Simulation summary

We ran DFT-r2SCAN on HfSiO₄ [Fmmm] and found that its unit-cell parameter a is 5.548 Å, its b is 13.48 Å, its c-axis length is 14.99 Å, its mass density is 3.207 g/cm^3, its average nearest-neighbor distance is 1.716 Å and its d_min(Hf–first shell) is 1.904 Å. In the lab, HfSiO4 (hafnon, zircon type, I41/amd) shows a density of 7 g/cm³.
When TiSnS₄ [P3̄m1] (biaxially strained by -2.4% in the (0001) plane) is calculated with PBE+D3(BJ), the unit-cell parameter a is 3.446 Å, the c-axis length is 11.52 Å, the mass density is 4.133 g/cm^3, the average nearest-neighbor distance is 2.477 Å, the d_min(S–first shell) is 2.429 Å and the longest S–X distance (X = first-shell neighbor) is 2.525 Å.
We ran WC on PbZrO₃ [Pm3̄m] (with the lattice vectors of PbTiO₃) and found that its computed direct gap E_g,dir is 2.286 eV.
When In₅Sb₄Bi [Imm2] (biaxially strained by -1.5% in the (001) plane) is calculated with DFT-PBEsol, the strain energy per atom is 2.771 meV atom⁻¹ and the avg. in-plane stress (+ = tension) is -0.862 GPa.
We ran rev-vdW-DF2 on CrNiCl₆ [R3] (remark: not the ground state) and found that its ΔH_f is -0.96 eV/atom.
We ran GLLB-SC on TiO₂ [P6₂22] (biaxially strained by +1% in the (101̄0) plane) and found that its electron band mass is 1.43 m_e. When unstrained TiO2 (anatase, I41/amd) is measured, the electron mass is 1 m_e (single crystal).
We ran DFT-HSE06 on HfTi₃O₈ [Cm] (shear strain of +2.4% between the [001] and [010] directions) and found that its computed direct gap E_g,dir is 4.645 eV.
We ran rev-vdW-DF2 on W2Mo2SeTe7 [P3m1] and found that its ΔH_f is -0.20 eV/atom.
We ran GLLB-SC on Cu₃VSe₂S₂ [Cmm2] (biaxially strained by +2.4% in the (010) plane) and found that its m_h* (harmonic average over directions) is 0.673 m_e.
We ran RPBE+U on CuAlO₂ [P4mm] and found that its D(E) averaged from about 0.2 eV below to about 0.2 eV above E_F is 0.135 states/eV per atom.
We ran PET-OMAD-S (machine-learned potential) on Sc3RuIr2P3 [Amm2] (+2% biaxial strain in the (010) plane) and found that its mean atomic volume is 15.1 Å^3/atom.
When LaYAl₂O₆ [P4/mmm] (+1.6% uniaxial deformation along [001]) is calculated with DFT-PBEsol, the average transverse strain is -0.385 %.
When HgZnSe₂ [P3m1] (with the lattice vectors of HgZnS₂) is calculated with DFT-PBEsol (remark: without LO-TO splitting), the highest optical phonon frequency at Γ is 265 cm^-1.
We ran HSE06@PBE on CaAl2Si2-type BaCd2As2 [P-3m1] and found that its computed direct gap E_g,dir is 0.697 eV. When BaCd2As2 (P-3m1) is measured, the band gap is 0.73 eV (powder, photoluminescence).
We ran DFT-PBEsol on beta-Mo₂N (+1.5% uniaxial deformation along [100]) and found that its c-axis length is 7.897 Å, its mass density is 9.641 g/cm^3, its average nearest-neighbor distance is 2.065 Å, its d_min(N–first shell) is 2.063 Å, its longest N–X distance (X = first-shell neighbor) is 2.138 Å and its average transverse strain is -0.404 %. When unstrained Mo2N (tetragonal, I41/amd) is measured, a = 4.2, c = 8.01 Å. When unstrained Mo2N (β, tetragonal, I41/amd) is measured, the density is 9.3 g/cm³.
When Co₃NiGeSi₃ [R3] (+2% biaxial strain in (0001), no Poisson relaxation) is calculated with PET-OMat-S (machine-learned potential), the strain energy per atom is 11.75 meV atom⁻¹ and the avg. in-plane stress (+ = tension) is 7.812 GPa.
When ScTlSe2 [R-3m] is calculated with PET-OMat-S (machine-learned potential), the minimum optical phonon frequency ω_min at the Γ point (imaginary modes negative) is 42.64 cm^-1.
When Cu3AgBr4 [P-43m] is calculated with GFN1-xTB (tight binding), the single-crystal elastic constant C44 is 11.87 GPa, the polycrystalline Poisson's ratio ν (Hill average) is 0.411, the speed of sound (longitudinal, polycrystalline) is 3.481 km s⁻¹, the polycrystalline transverse sound velocity is 1.355 km s⁻¹ and the Debye characteristic temperature from elastic data is 154.2 K.
When Pb₂ZrTiO₆ [Pmm2] is calculated with MACE-MPA-0+D3(BJ) (machine-learned potential), the minimum optical phonon frequency ω_min at the Γ point (imaginary modes negative) is 17.58 cm^-1.
When rock-salt TiN [Fm-3m] (+2.25% biaxial strain in the (001) plane) is calculated with GFN1-xTB (tight binding), the strain energy per atom is 11.12 meV atom⁻¹ and the avg. in-plane stress (+ = tension) is 7.886 GPa.
We ran RPBE on Cu₂GaAlO₄ [P3̄m1] (remark: doubtful) and found that its m_h* (harmonic average over directions) is 2.104 m_e.
We ran DFT (LDA) on PdNi [P-6m2] (+1.5% biaxial strain in the (10-10) plane) and found that its net spin moment is 0.52 μB/atom.
We ran DFT-PBE on YSc₂InN₄ [I4̄m2] (biaxially strained by +1% in the (001) plane) and found that its mean atomic volume is 12.9 Å^3/atom.
When In3ScN4 [P3m1] is calculated with MACE-MPA-0 (machine-learned potential), the ΔH_f is -0.39 eV/atom.
We ran rev-vdW-DF2 on InScAsCl [R3m] (at 2 GPa) and found that its electron band mass is 1.21 m_e.
We ran RPBE on Ni₂GeSi [P2₁/m] (biaxially strained by -1.6% in the (100) plane) (remark: doubtful) and found that its strain energy per atom is 3.224 meV atom⁻¹.
When Ge₃Si [C2/m] (+3% [001] uniaxial strain, lateral dimensions fixed) is calculated with DFT (LDA) (remark: without LO-TO splitting), the highest optical phonon frequency at Γ is 450 cm^-1.
When NaFeAs [P4/nmm] (-3% biaxial strain in (001), no Poisson relaxation) is calculated with DFT-PBE, the net spin moment is 0.00 μB/atom.
We ran DFT-PBEsol on TiWCN [R3m] and found that its mass density is 10.83 g/cm^3, its average nearest-neighbor distance is 2.115 Å, its unit-cell parameter a is 3.026 Å, its c-axis length is 14.95 Å and its average of the 6 shortest interatomic distances from the W site is 2.162 Å.
When LaNi₂P₂ [I4/mmm] (-1% uniaxial deformation along [110]) is calculated with PET-MAD-S 1.6 (machine-learned potential) (remark: doubtful: it relaxed to a cell whose proportions differ from the given one's by over 8%), the strain energy per atom is 0.751 meV atom⁻¹ and the longitudinal stress in uniaxial tension (+) or compression (−) is -1.480 GPa.
We ran SevenNet-l3i5 (machine-learned potential) on GaAl2B2N5 [Cm] (-2% uniaxial strain along [001]) and found that its strain energy per atom is 3.055 meV atom⁻¹ and its longitudinal stress in uniaxial tension (+) or compression (−) is -5.420 GPa.
When B₂NP [P3m1] (+2% uniaxial deformation along [0001]) is calculated with DFT-r2SCAN, the strain energy per atom is 6.907 meV atom⁻¹ and the longitudinal stress in uniaxial tension (+) or compression (−) is 12.53 GPa.